At the DFT (r2SCAN) level, Sn$_3$In$_5$AuPd$_3$ (Cm) shows a density of 8.881 g/cm³, a mean distance to the nearest neighbour of 2.784 Å, a lattice constant a of 9.154 Å, a lattice constant b of 9.171 Å, a lattice constant c of 7.897 Å and a β of the conventional cell of 125.3 °.
At the DFT (r2SCAN) level, CsMnCl3 (Pm-3m) shows an electron effective mass of 0.91 m_e.
According to rVV10, C$_{14}$H$_4$Br$_6$N$_4$ (P$\bar{1}$) (remark: doubtful) has a hole mass (harmonic mean over directions) of 2.110 m_e.
According to PET-OMat-S (machine-learned potential), W$_5$TiGe$_2$ (P$\bar{4}$m2) (at 12 GPa) has a volume of 14.9 Å³/atom.
At the CHGNet 0.3.0 (machine-learned potential) level, WCoPb$_2$O$_6$ (C2/m) shows a volume of 13.3 Å³/atom.
At the DFT (LDA) level, Mn$_2$LaBaS$_5$ (P4/mmm) (+1.5% biaxial strain parallel to (001)) shows a mean in-plane stress, positive in tension of 2.594 GPa.
According to rSCAN, CuAu (Pm$\bar{3}$m) (at the lattice parameters of PdCu) has a density of states within about 0.2 eV of the Fermi level of 0.268 states/eV per atom and a mean Fermi velocity of 11.99 10⁵ m/s.
At the rVV10 level, PbSnSeTe (R3m) shows a formation energy of -0.44 eV/atom.
According to PET-OMAD-S (machine-learned potential), Sr2MgTe3 (P-3m1) has a bulk modulus of 39 GPa.
According to DFT (r2SCAN), Pd$_2$Ge (P4/nmm) (+1.2% biaxial strain parallel to (001)) has a lattice constant a of 3.854 Å, a lattice constant c of 6.355 Å, a density of 10.05 g/cm³, a mean distance to the nearest neighbour of 2.443 Å, a shortest distance from Pd to its first shell of neighbours of 2.401 Å and a longest distance from Pd to its first shell of neighbours of 3.014 Å. In the lab, unstrained Pd2Ge (Fe2P type, P-62m) shows a density of 10.69 g/cm³ (X-ray density).
At the optB86b-vdW+SOC level, NiCo$_3$ (Pm$\bar{3}$m) (at 8 GPa) (remark: doubtful: it includes the strain energy of another functional's geometry) shows an enthalpy relative to the P-6m2 structure of 8.65 meV/atom.
According to DFT (r2SCAN), Pd$_2$AgY$_3$Si$_2$Ge (Amm2) (under uniaxial strain of +2% in the [100] direction) has a lattice constant a of 4.232 Å, a lattice constant b of 11.83 Å, a lattice constant c of 6.983 Å, a density of 6.803 g/cm³, a mean distance to the nearest neighbour of 2.709 Å and a shortest distance from Ag to its first shell of neighbours of 2.723 Å.
According to MGGAC, VMo$_2$Te$_6$ (C2/m) has a calculated band gap of 0.00 eV.
At the DFT-PBEsol level, double perovskite NbLaCa$_2$O$_6$ shows a volume of 13.7 Å³/atom.
At the DFT (r2SCAN) level, NiCo$_2$ZrSi$_5$ (P3m1) shows a volume of 13.9 Å³/atom.
At the HSE06+D3 level, Sr2CaBr6 (C2/m) shows a shortest distance from Ca to its first shell of neighbours of 2.920 Å and a longest distance from Ca to its first shell of neighbours of 2.942 Å.
According to DFT-PBEsol, MoW$_2$Ta$_3$ (Cmmm) has a volume of 16.5 Å³/atom.
At the GLLB-SC level, C2H6Hg (P21/c) shows an electron effective mass of 1.36 m_e.
At the hybrid DFT (HSE06) level, BeZnPb2As4 (Fmm2) shows a calculated band gap of 0.00 eV.
At the PBEsol+D3(BJ) level, zinc-blende BeS (F-43m) (+1% biaxial strain in the (001) plane) shows a hole mass (harmonic mean over directions) of 0.484 m_e, an energy relative to the unstrained cell of 1.262 meV/atom and a mean in-plane stress, positive in tension of 1.685 GPa.
According to GFN1-xTB (tight binding), ordered Ge$_{1.5}$Si$_{1.5}$C (Pmm2) (-3.6% strain along the [001] axis, no transverse cell relaxation) has a calculated band gap of 0.26 eV.
According to PBEsol+D3(BJ), gray As (R-3m) (-1.2% biaxial strain in the (0001) plane) (remark: doubtful: it relaxed to a cell whose proportions differ from the given one's by over 8%) has an energy relative to the unstrained cell of 3.331 meV/atom and a mean in-plane stress, positive in tension of -2.015 GPa.
At the vdW-DF-cx level, CsCl-type TiNi shows a density of states within about 0.2 eV of the Fermi level of 1.393 states/eV per atom and a mean Fermi velocity of 3.407 10⁵ m/s.
According to DFT-PBEsol, MgBaO$_2$ (P4/nmm) has a formation energy of -2.70 eV/atom.
According to DFT-PBEsol, Nb2Co7 (C2/m) (at 5 GPa) has a magnetic moment of 0.56 μB/atom.
According to AM05, SnZrO3 (Amm2) has an electron effective mass of 0.37 m_e.
At the hybrid DFT (HSE06) level, Ni3In (P63/mmc) (-2.4% uniaxial strain along [0001], other dimensions held) (remark: doubtful: the cell isn't fully relaxed) shows a density of states within about 0.2 eV of the Fermi level of 0.367 states/eV per atom, a spin polarisation near the Fermi level of -24.48 %, a largest spin moment on one atom of 0.615 μB, an energy relative to the unstrained cell of 4.527 meV/atom and a uniaxial stress, positive in tension of -9.773 GPa.
According to hybrid DFT (HSE06), Co$_4$Sc$_5$Ge (P4/mmm) has a volume of 17.0 Å³/atom.
At the DFT-PBEsol level, Na3CrO8 (I-42m) shows an electron effective mass of 2.91 m_e.
At the DFT (r2SCAN) level, AlIn$_3$N$_3$As (P3m1) shows a volume of 16.8 Å³/atom.
According to hybrid DFT (HSE06), Zn$_2$BaSi$_2$O$_7$ (Cmcm) (+3% [100]/[001] shear strain) has a calculated smallest direct gap of 5.414 eV and a median energy of the optical transitions of 13.41 eV.
According to PET-OMAD-S (machine-learned potential), BeSiN$_2$ (Pca2$_1$) has a volume of 8.5 Å³/atom. In the lab, BeSiN2 (Pna21) shows a volume of 8.36 Å³/atom (diffraction).